Computed values

| Formula | Symmetry | Case | observed | Theory | Calculated band gap [eV] |
|---|---|---|---|---|---|
| Cd2Sn2As3Sb | P1 | - | - | HSE06 | 0.15 |
| tetragonal BaIrNiSi$_{2}$ | I$\bar{4}$m2, no. 119 | - | - | r2SCAN+rVV10 | 0.00 |
| tetragonal CaNi$_{4}$Sb$_{2}$ | P4$_{2}$/mnm, no. 136 | - | - | PBEsol+DMFT | 0.00 |
| triclinic Rb$_{2}$Pt$_{4}$Se$_{3}$S$_{3}$ | P1, no. 1 | - | - | HSE06 | 1.86 |
| Ba₄AsBr₅ (100) | Immm, orthorhombic | thickness t = 4.9 Å | - | HSE06 | 2.30 |
| h-W$_{2}$N$_{3}$ | - | sheet, thickness of 2 layers | - | HSE12s | 0.00 |
| ScNb2B6 | P6/mmm | (10-10) surface, 13.9 Å film | - | HSE06 | 0.00 |
| Hf2SeTe3 | Pm | - | - | rVV10 | 0.00 |
| Au6Ag2Zn3 | C2/m | - | - | HISS | 0.00 |
| cubic ZrS$_{2}$ | Fd$\bar{3}$m, no. 227 | (001) facet, 12.9 Å thin film | bulk ZrS2 (1T octahedral layered, P-3m1): band gap 1.68 eV | MS-B86bl | 0.81 |
| Rh2AgGa2 | P4/mbm | (100) surface, 10.6 Å film | - | PBEsol | 0.00 |
| TiMo | Pmmn | (100) surface, 11.1 Å film | - | HISS | 0.00 |
| tetragonal YCu$_{4}$Al$_{2}$ | I4/mmm, no. 139 | (101) facet, 7.9 Å thin film | - | r2SCAN+SOC | 0.00 |
| Ti10Sn7 | P-31m | (10-10) surface, 14.1 Å film | - | PBEsol | 0.00 |
| orthorhombic FePd$_{6}$Au$_{5}$ | Cmmm, no. 65 | - | - | HSE06 | 0.00 |
| tetragonal Ni$_{4}$AgAl$_{5}$ | P4/mmm, no. 123 | (101) facet, 11.3 Å thin film | - | HSE06 | 0.00 |
| NbAu$_{4}$ | - | (0001) film, ≈12-Å-thick layer, film plane {111} in the underlying cubic frame, outermost Au exchanged for Hg | - | MGGAC | 0.00 |
| V2MoOs | Fm-3m | - | - | LDA (VWN) | 0.00 |
| CsK2At3 | P-3m1 | (10-10) surface, 18.1 Å film | - | HISS | 3.31 |
| tetragonal WCoPt$_{2}$ | I4/mmm, no. 139 | - | - | BEEF-vdW | 0.00 |
| monoclinic Hf$_{2}$Zr$_{2}$SnS$_{10}$ | C2/m, no. 12 | - | - | TM | 0.77 |
| monoclinic Sc$_{2}$CoSi$_{2}$ | C2/m, no. 12 | (010) facet, 5.9 Å thin film | - | HSE06 | 0.00 |
| B19 MoRh | Pmma | (100) surface, 13.1 Å film | bulk MoRh (phase not stated): band gap 0 eV (a metal, no gap) | HSE03 | 0.00 |
| orthorhombic BeGeN$_{2}$ | Pna2$_{1}$, no. 33 | (100) facet, 5.1 Å thin film | bulk BeGeN2 (Pmc21): band gap 4.9 eV (powder, diffuse reflectance) | HSE06 | 3.34 |
| monoclinic CaBi$_{2}$O$_{4}$ | C2/m, no. 12 | (001) facet, 18.3 Å thin film | - | PBEsol | 1.90 |
| monoclinic SrAlNbO$_{5}$ | C2/c, no. 15 | - | - | r2SCAN | 3.68 |
| ZnHgSSe | Cc | - | - | HSE06 | 1.31 |
| LiRuO3 | R3c | (11-20) surface, 7.5 Å film | - | r2SCAN | 0.00 |
| Y$_{3}$Au$_{2}$Zn | - | (110) film, ca. 13 Å thick | - | LDA | 0.00 |
| La3GeS2 | Immm | (010) surface, 8.9 Å film | - | HSE06 | 0.00 |
| hexagonal Sc$_{4}$InBiN$_{2}$ | P$\bar{6}$m2, no. 187 | (11$\bar{2}$0) facet, 8.2 Å thin film | - | BEEF-vdW | 0.00 |
| MnKO₄ | Pnma | - | - | vdW-DF3-opt1 | 2.26 |